Calculated properties

[hybrid DFT (HSE06)] BaSrNCl (R-3m): calculated smallest direct gap = 2.36 eV, calculated band gap with SOC = 2.34 eV
[r2SCAN+rVV10] C16H24Cl6N2Pt (P-1): calculated smallest direct gap = 2.59 eV, calculated band gap with SOC = 2.40 eV
[hybrid DFT (HSE06)] LiBa₂AlS₄ (P2₁/m, monoclinic): calculated smallest direct gap = 3.30 eV, calculated band gap with SOC = 3.17 eV
[hybrid DFT (HSE06)] CsGdBeF₆ (P2₁/m, monoclinic): calculated smallest direct gap = 9.67 eV
[hybrid DFT (HSE06)] K₂VCl₄F (P4/mmm, tetragonal): calculated smallest direct gap = 3.21 eV
[hybrid DFT (HSE06)] Rb4NpSe5 (I4): calculated smallest direct gap = 0.38 eV
[hybrid DFT (HSE06)] V3O2F6 (P-1): calculated smallest direct gap = 2.25 eV
[r2SCAN+rVV10] TlBiCu₂Cl₆ (R3̄, rhombohedral): calculated smallest direct gap = 2.22 eV, calculated band gap with SOC = 1.32 eV
[hybrid DFT (HSE06)] C15H13BrN2 (P-1): calculated smallest direct gap = 3.94 eV, calculated band gap with SOC = 3.94 eV
[hybrid DFT (HSE06)] MnSiN₂ (manganese silicon nitride) (Pna2₁, orthorhombic): calculated smallest direct gap = 4.36 eV
[DFT (r2SCAN)] RbClF₄ (I4/mcm, tetragonal): calculated smallest direct gap = 4.12 eV
[GW (G0W0@r2SCAN)] MgCdTe₂ (R3m, rhombohedral): calculated smallest direct gap = 2.67 eV, quasiparticle renormalization factor Z at the VBM = 0.78, QP renormalization factor Z_CBM = 0.80, calculated band gap with SOC = 2.41 eV, calculated minimum direct band gap with spin-orbit coupling = 2.41 eV
[hybrid DFT (HSE06)] YAg₂BiSe₄ (P2/m, monoclinic): calculated smallest direct gap = 1.53 eV, calculated band gap with SOC = 0.66 eV, calculated minimum direct band gap with spin-orbit coupling = 1.27 eV
[hybrid DFT (HSE06)] pavonite (AgBi₃S₅): calculated smallest direct gap = 1.16 eV, calculated band gap with SOC = 0.64 eV, calculated minimum direct band gap with spin-orbit coupling = 0.66 eV [observed: band gap 0.6 eV (polycrystal, 295 K, diffuse reflectance absorption edge)]
[r2SCAN+rVV10] C₁₈H₂₀CuN₆O₈ (P1̄, triclinic): calculated smallest direct gap = 1.42 eV
[hybrid DFT (HSE06)] Ag2ZnCoF6 (P21/c): calculated smallest direct gap = 2.99 eV
[r2SCAN+rVV10] Cs2CeCl4F2 (C2/m): calculated smallest direct gap = 2.01 eV
[hybrid DFT (HSE06)] CsTb5S8 (C2/m) (remark: 4f levels left out): calculated smallest direct gap = 3.11 eV
[r2SCAN+U+rVV10] Cs₂Ag₂MnCl₆ (C2/m, monoclinic): calculated smallest direct gap = 2.72 eV
[hybrid DFT (HSE06)] C₆H₃ClF₃NO (P2₁/c, monoclinic): calculated smallest direct gap = 4.06 eV, calculated band gap with SOC = 4.05 eV
[hybrid DFT (HSE06)] Cs₂RbNpO₅ (Immm, orthorhombic): calculated smallest direct gap = 3.06 eV, calculated band gap with SOC = 2.51 eV, calculated minimum direct band gap with spin-orbit coupling = 2.65 eV
[hybrid DFT (HSE06)] Na2USnCl8 (P2/m): calculated smallest direct gap = 2.11 eV
[r2SCAN+rVV10] Fr₂CaCl₄ (I4/mmm, tetragonal): calculated smallest direct gap = 5.47 eV, calculated band gap with SOC = 5.34 eV, calculated minimum direct band gap with spin-orbit coupling = 5.38 eV
[DFT (r2SCAN)] RbBC4N4 (I41/a): calculated smallest direct gap = 6.75 eV